DFT results

According to SevenNet-l3i5 (machine-learned potential), Cr₆PSb₅ (space group R32, no. 155) has a V/N of 19.3 Å^3/atom.
At the SevenNet-l3i5 (machine-learned potential) level, LaYO3 (space group P3m1) shows a V/N of 15.3 Å^3/atom.
According to PBEsol, HgCdSTe (space group R3m) (-1.5% biaxial strain in the (10-10) plane) has a V/N of 29.0 Å^3/atom.
At the PW91 level, ScGaAs₂ (space group P3m1, no. 156) shows a V/N of 26.4 Å^3/atom.
In the lab, SrTl (Pm-3m) shows a volume of 32.58 Å³/atom (diffraction). According to r2SCAN, SrTl (space group Pm3̄m, no. 221) (remark: doubtful) has a V/N of 33.7 Å^3/atom.
According to optB88-vdW, Tl₂As₂HfS₆ (space group P3̄, no. 147) has a V/N of 26.4 Å^3/atom.
Measurements on NbRh3 (Pm-3m) find a volume of 14.34 Å³/atom (diffraction). According to vdW-DF-cx, L12 NbRh₃ has a V/N of 14.4 Å^3/atom.
At the MEAM (force field) level, MnFeNi2 (space group I-4m2) (+2.4% biaxial strain in the (001) plane) (remark: not the ground state) shows a V/N of 11.8 Å^3/atom.
In the lab, unstrained LiAlO2 (P41212) shows a volume of 10.43 Å³/atom (345 K, diffraction). At the PBEsol level, tetragonal γ-LiAlO₂ ((001) plane strained biaxially by +1.6%) shows a V/N of 10.7 Å^3/atom.
According to MACE-MPA-0 (machine-learned potential), Pb3H5Br (space group Cmc21) (at 4.5 GPa) has a V/N of 16.2 Å^3/atom.
Experiment gives AgGaSe2 (I-42d) a volume of 24.26 Å³/atom (diffraction). At the PET-MAD-S 1.6 (machine-learned potential) level, chalcopyrite AgGaSe2 (space group I-42d) shows a V/N of 24.9 Å^3/atom.
At the PBEsol level, Na2HOI (space group Pnma) shows a V/N of 24.0 Å^3/atom.